{"compound": "CdZnSc4O8", "space_group": "F-43m", "system": "20 GPa", "method": "r2SCAN", "atomic volume [Å^3/atom]": 11.4}
{"compound": "Hf3S4Se2", "system": "2D form", "method": "HSE06", "VBM depth below vacuum [eV]": 6.40}
{"compound": "RhCo3", "space_group": "Cmmm", "method": "LDA", "magnetic moment [μB per atom]": 1.37}
{"compound": "InAlN2", "space_group": "P-6m2", "method": "MACE-MPA-0 (machine-learned potential)", "atomic volume [Å^3/atom]": 13.0}
{"compound": "PtPdSi2", "space_group": "Pmn21", "system": "-3% uniaxial strain along [100]", "method": "PET-OMAD-S (machine-learned potential)", "atomic volume [Å^3/atom]": 14.6}
{"compound": "beta-gallia", "space_group": "C2/m", "method": "PET-OMat-S (machine-learned potential)", "atomic volume [Å^3/atom]": 11.0, "lab value": "volume 10.44 Å³/atom (273 K, diffraction)"}
{"compound": "Cu2GaScSe4", "space_group": "I-4", "method": "PET-OMat-S (machine-learned potential)", "atomic volume [Å^3/atom]": 23.6}
{"compound": "K2TlInO2Se2", "space_group": "Pmm2", "method": "rev-vdW-DF2", "computed Eg [eV]": 0.00}
{"compound": "B2 AlCo", "space_group": "Pm-3m", "method": "PET-OMat-S (machine-learned potential)", "atomic volume [Å^3/atom]": 11.6}
{"compound": "Li2TaNbS6", "space_group": "P4/m", "system": "at 6 GPa", "method": "PBE", "atomic volume [Å^3/atom]": 18.5}
{"compound": "Sc3InAlN5", "space_group": "Cm", "system": "+3.6% biaxial strain in the (100) plane, other dimensions held", "method": "r2SCAN", "electron effective mass m* [m_0]": 0.50}
{"compound": "Ge3Si2", "space_group": "R-3m", "system": "-2.4% equibiaxial strain in (0001)", "method": "PET-OMAD-S (machine-learned potential)", "strain energy Es [meV per atom]": 13.37, "half-trace of the in-plane stress tensor (compression negative) [GPa]": -4.282}
{"compound": "tantalum trialuminide", "space_group": "I4/mmm", "method": "optB88-vdW", "density of states N(E) averaged over approximately EF ± 0.2 eV [states/eV per atom]": 0.403}
{"compound": "Mn3Ga", "space_group": "Pm-3n", "system": "uniaxial ε_[111] = +1%, ε⊥ = 0", "method": "PBEsol", "magnetic moment [μB per atom]": 0.24, "lab value": "unstrained Mn3Ga (tetragonal D0_22, I4/mmm): saturation moment per atom 0.25 μB (approximate value)"}
{"compound": "cuprous sulfide", "space_group": "Pn-3m", "method": "PBE+U", "remark": "doubtful", "hole conductivity effective mass (directional harmonic mean) [m_0]": 0.841, "lab value": "Cu2S (chalcocite, P21/c): hole mass 1.5 m_e (approximate)"}
{"compound": "CdZnS2", "space_group": "P3m1", "system": "uniaxial strain ε = +0.75% along [1-100]", "method": "GLLB-SC", "computed Eg [eV]": 2.53}
{"compound": "VTa2C3", "space_group": "P-3m1", "method": "LAK", "remark": "doubtful: it includes the strain energy of another functional's geometry", "formation enthalpy [eV per atom]": -0.59}
{"compound": "In2AsP", "space_group": "P3m1", "system": "+2% equibiaxial strain in (0001)", "method": "r2SCAN", "computed Eg [eV]": 0.44}
{"compound": "SnSiO4", "space_group": "P321", "method": "revTPSS", "computed Eg [eV]": 2.58}
{"compound": "YGa3InN5", "space_group": "Imm2", "method": "r2SCAN", "computed Eg (direct) [eV]": 1.277}
{"compound": "LaPb2NbO6", "space_group": "Amm2", "system": "-1.5% biaxial strain in the (001) plane", "method": "PBE", "atomic volume [Å^3/atom]": 18.5}
{"compound": "WZrC2", "space_group": "R-3m", "system": "lattice fixed to that of WTiC2", "method": "LDA", "mean NN distance [Å]": 2.124, "⟨d⟩ from the Zr site to its 6 NNs [Å]": 2.191}
{"compound": "W3C", "space_group": "Pnma", "system": "-1.6% biaxial strain in the (010) plane", "method": "MACE-MPA-0 (machine-learned potential)", "atomic volume [Å^3/atom]": 13.0}
{"compound": "AlBNAs", "space_group": "P-6m2", "method": "PBE+D3(BJ)", "B0 [GPa]": 80}